Crystal	Space group	System	Method	Remark	Highest zone-center phonon [cm⁻¹]	lab value
TiTaMoAl	F-43m	-	EAM (force field)	without LO-TO splitting	269	-
auric oxide	Fdd2	-	r²SCAN	without LO-TO splitting	620	-
Sr3PdAs4	Immm	biaxial ε∥ = +1.2%, (001) plane	GGA-PBEsol	without LO-TO splitting	235	-
zinc-blende mercuric telluride	-	P = 1 GPa	GGA-PBEsol	without LO-TO splitting	115	HgTe (zinc blende, F-43m): highest zone-centre phonon = 116 cm⁻¹ (film, 1.5 K, resonant Raman scattering)